Compound	Symmetry	Method	Formation enthalpy [eV/atom]	experiment
spinel mercury chromium selenide	-	OFR2	-0.57	-
B2 ScRh	-	HSE06+D3	-1.30	formation enthalpy = -189 kJ/mol
silver niobate (AgNbO3)	Pbcm, orthorhombic	revPBE	-1.72	-
BST50 (BaSrTi2O6)	Fm-3m, cubic	revPBE	-2.93	-